Simulation summary

hafnium zirconate (I4_1/a, tetragonal); PBEsol; energy of formation: -3.59 eV per atom
Al2NbRhRu2 (P4mm, tetragonal); SG4; density of states within about 0.2 eV of the Fermi level: 0.496 states/eV per atom
Co3IrY2 (R-3m, rhombohedral); r²SCAN; density of states within about 0.2 eV of the Fermi level: 0.671 states/eV per atom; spin polarisation near the Fermi level: -67.70 %; largest spin moment on one atom: 1.717 μB
AlGaK2S4 (C2, monoclinic); PBEsol; lowest optical phonon at the zone centre (negative if imaginary): 38.16 cm⁻¹
C10H6F6N2O2 (P-1, triclinic); rVV10 (remark: doubtful); mean electron mass: 2.25 electron masses
LaYSn2Sb2O12 (P31m); PBEsol; mean electron mass: 0.50 electron masses
Pt5SSe4Te5 (P3m1, trigonal); LDA (remark: doubtful: it includes the strain energy of another functional's geometry); energy of formation: -0.29 eV per atom
As2Sn2Te5 (P-3m1, trigonal), ordered P-3m1 structure with 14% unlike-atom pairs; rev-vdW-DF2; volume: 30.1 Å³ per atom
Hf2Ni3Si4 (P-3m1, trigonal); PBEsol; volume: 15.0 Å³ per atom
Pb2SnTe4Zn (P4/mmm, tetragonal), at 8 GPa; mBEEF; density of states within about 0.2 eV of the Fermi level: 0.194 states/eV per atom
AgTaO3 (Pm-3m), on the lattice of KTaO3; PBEsol; hole mass (harmonic mean over directions): 1.618 m_e; shear modulus (Hill average): 87.51 GPa; Young's modulus (Hill average): 228.7 GPa; elastic constant C11: 404.4 GPa; elastic constant C12: 93.68 GPa
Al2Hg5 (I4/mmm, tetragonal), at 2.5 GPa; r²SCAN; density of states within about 0.2 eV of the Fermi level: 0.350 states/eV per atom
Al2CuIS3 (Cm, monoclinic); HSE06; calculated band gap: 2.80 eV
cubic perovskite sodium metatantalate; LDA; calculated smallest direct gap: 2.944 eV [experiment: NaTaO3 (perovskite, Pnma): band gap = 4.0 eV (approximate)]
La3Li3Bi4 (I-43d); GW (G0W0@r2SCAN); calculated smallest direct gap: 0.705 eV
RhGa (P213), -1% biaxial strain in the (001) plane; r²SCAN; volume: 13.9 Å³ per atom [experiment: unstrained RhGa (Pm-3m): volume = 13.55 Å³/atom (diffraction)]